Calculated properties

According to PBE, ScTaPb2Ge2 [C2] (under biaxial strain of +1.5% in the (100) plane) has a volume per atom of 21.5 Å^3/atom.
According to CHGNet 0.3.0 (machine-learned potential), GaAl3N4 [P-43m] (16 GPa) has a volume per atom of 10.1 Å^3/atom.
According to PBEsol, CaMgGe [F-43m] has a volume per atom of 25.3 Å^3/atom.
At the LDA level, Sb4As3I3 [C2/m] (-1% biaxial strain in the (001) plane) shows a volume per atom of 29.1 Å^3/atom.
According to PBEsol, chalcopyrite magnesium silicon nitride (uniaxial strain ε = +0.5% along [001]) has a volume per atom of 10.6 Å^3/atom.
At the PBEsol level, YSn3 [Fm-3m] shows a volume per atom of 26.6 Å^3/atom.
At the PBE level, K2Fe12P7 [P-6] shows a volume per atom of 12.6 Å^3/atom.
In the lab, MnPd3 (I4/mmm) shows a volume of 14.83 Å³/atom (diffraction). According to r2SCAN+rVV10, MnPd3 [Pm-3m] has a volume per atom of 14.7 Å^3/atom.
Experimentally, CaTiO3 (Pnma) has a volume of 11.17 Å³/atom (diffraction). At the r2SCAN level, cubic CaTiO3 [Pm-3m] shows a volume per atom of 11.5 Å^3/atom.
In the lab, HfN (Fm-3m) shows a volume of 11.53 Å³/atom (diffraction). At the PBE level, B1 hafnium mononitride shows a volume per atom of 11.7 Å^3/atom.
According to CHGNet 0.3.0 (machine-learned potential), Th2AsN2 [I4/mmm] (2 GPa) has a volume per atom of 19.7 Å^3/atom.
According to PBEsol, PdNiGeSi [Pm] (+3% biaxial strain in the (001) plane) has a volume per atom of 14.3 Å^3/atom.
Experimentally, ZrN (Fm-3m) has a volume of 11.99 Å³/atom (diffraction). According to PBE, zirconium mononitride [P-6m2] has a volume per atom of 12.4 Å^3/atom.
According to PBEsol, Zn2Ga3AlO8 [R-3m] (+0.75% biaxial strain in the (0001) plane) has a volume per atom of 10.3 Å^3/atom.
As measured, unstrained Au5Sn (R32) has a volume of 17.88 Å³/atom (diffraction). At the MACE-MPA-0 (machine-learned potential) level, Au5Sn [R32] (-1% uniaxial strain along [11-20]) shows a volume per atom of 19.0 Å^3/atom.
At the PBE level, CrMn4Co10Ge5 [R-3m] shows a volume per atom of 11.8 Å^3/atom.
At the PBE+D3(BJ) level, ZnSe2 [P-3m1] shows a volume per atom of 19.5 Å^3/atom.
According to r2SCAN, FeCoSi4 [P4/mmm] has a volume per atom of 12.6 Å^3/atom.
According to MACE-MPA-0 (machine-learned potential), lithium yttrium bromide [Fm-3m] has a volume per atom of 33.2 Å^3/atom.
At the PBE+D3(BJ) level, Mo2Re2S5Se3 [Cm] (under biaxial strain of +1.2% in the (100) plane) shows a volume per atom of 18.2 Å^3/atom.
When unstrained BaTiO3 (Pm-3m) is measured, the volume is 12.89 Å³/atom (diffraction). At the MACE-MPA-0 (machine-learned potential) level, cubic BaTiO3 [Pm-3m] (+2% biaxial strain in the (001) plane) shows a volume per atom of 13.4 Å^3/atom.
When Sb (R-3m) is measured, the volume is 30.14 Å³/atom (diffraction). According to SevenNet-l3i5 (machine-learned potential), Sb [Im-3m] has a volume per atom of 27.4 Å^3/atom.
At the PET-OMat-S (machine-learned potential) level, ReAuZn2 [P4/mmm] shows a volume per atom of 15.3 Å^3/atom.
At the PBEsol level, In3Ga3N4Sb2 [Cm] shows a volume per atom of 17.7 Å^3/atom.